DFT results

Within r²SCAN+rVV10, CuFe2HfC2O4F12 [#15] (remark: the magnetic order is undecided) is found to have a largest atom-resolved magnetic moment of 3.99 Bohr magnetons, a magnetisation μ_0M of 0.16 T and an energy by which FM order is favored over the best competing order of -73 meV per magnetic atom.
Within r²SCAN+U, CoHfO3 [P63cm] (remark: the magnetic order is undecided) is found to have a largest atom-resolved magnetic moment of 2.53 Bohr magnetons, a magnetisation μ_0M of 0.20 T and an energy by which FM order is favored over the best competing order of -35 meV per magnetic atom.
GeSbBr8 [P-1] was studied in r²SCAN+rVV10, where its density equals 4.05 g/cm3, its energy relative to the most stable decomposition products equals 12 meV/atom and its cohesive energy equals 2.46 eV per atom.
Within r²SCAN+DMFT at 600 K with a fixed double counting, Mn3Si [Pm-3m] (double counting: fixed, kelvin: 600) is found to have a spectral weight on magnetic ions normalised to the total at the poorer edge of the DMFT energy gap, assigned 0 if there is no gap or a broad band sets it of 0.00 %.
Within DFT-r2SCAN, BeMoO3 [P21] is found to have a density of 5.41 g/cm3, an energy relative to the most stable decomposition products of 37 meV/atom, a cohesive energy of 6.01 eV per atom and a total DOS at the Fermi energy of 0.08 per eV per atom.
Within DFT-r2SCAN, the (001) surface of CuMn2Cr2VS8 [Imm2] is found to have a surface energy per unit area of 0.49 J m⁻².
Within DFT-r2SCAN, LiFe3Ni3SiP3 [#38] is found to have a B_0 of 142 GPa.
As measured, Mn2SiO4 (olivine, Pnma) has a density of 4.127 g/cm³ (X-ray cell). Within DFT-r2SCAN, dimanganese silicate (Mn2SiO4) [#70] is found to have a density of 4.30 g/cm3 and a cohesive energy of 5.62 eV per atom.
Within r²SCAN+rVV10, La3NbS5 [#12] (remark: the magnetic order is undecided) is found to have a largest atom-resolved magnetic moment of 0.35 Bohr magnetons, a magnetisation μ_0M of 0.01 T, an abs(P(E_F)) of 12 % and an energy by which FM order is favored over the best competing order of -1 meV per magnetic atom.
ordered BeTe0.75Se0.25 [#115] was studied in DFT-HSE06, where its calculated band-gap energy equals 2.63 eV.
Within r²SCAN+rVV10, CrTa18Nb4VS16 [#6] is found to have a calculated band-gap energy of 0.00 eV.
Within DFT-r2SCAN, ZrTa2Ge3 [P21/c] is found to have a calculated band-gap energy of 0.00 eV.
Within DFT-r2SCAN, FeNiSbAs [#11] is found to have a B_0 of 96 GPa.
BaP3 [C2/m] was studied in DFT-HSE06, where its calculated band-gap energy equals 1.18 eV.
Within r²SCAN+rVV10, Li4MnTe3 [#164] is found to have a G of 15 GPa and an E of 38 GPa.
Experimentally, NbTe2 (C2/m) has a volume of 26.20 Å³/atom (diffraction). monoclinic niobium(IV) telluride was studied in r²SCAN+rVV10, where its V/N equals 26.6 A^3/atom.
Within r²SCAN+rVV10, BiScTe3 [#11] is found to have an enthalpy of formation of -0.83 eV per atom.
La2CuNiO5 [#15] (couplings: orders-hse06, transition: Néel, kelvin: 300) was studied in UppASD on a fit to orders in HSE06, where its frequency of the highest-energy spin-wave excitations at 300 K equals 53.8 THz, its highest-energy magnon linewidth at 300 K equals 3.0 THz and its T_N used for spin dynamics equals 729 K.
W2Te3 [P-1] was studied in r²SCAN+rVV10, where its V/N equals 26.6 A^3/atom.
MnGeS3 [C2/c] was studied in r²SCAN+rVV10, where its total magnetic moment per atom equals 0.00 μB per atom.
Within r²SCAN+rVV10, ZnGa2HfS6 [#2] is found to have an enthalpy of formation of -1.12 eV per atom.
Au2(SO3)Se3 [#51] was studied in r²SCAN+rVV10, where its calculated band-gap energy equals 0.00 eV.
Within DFT-r2SCAN, TaMnAl [Imma] is found to have a V/N of 14.9 A^3/atom.
Ni3Si2Te2 [R-3m] (no spin) was studied in r²SCAN+rVV10, where its V/N equals 16.0 A^3/atom.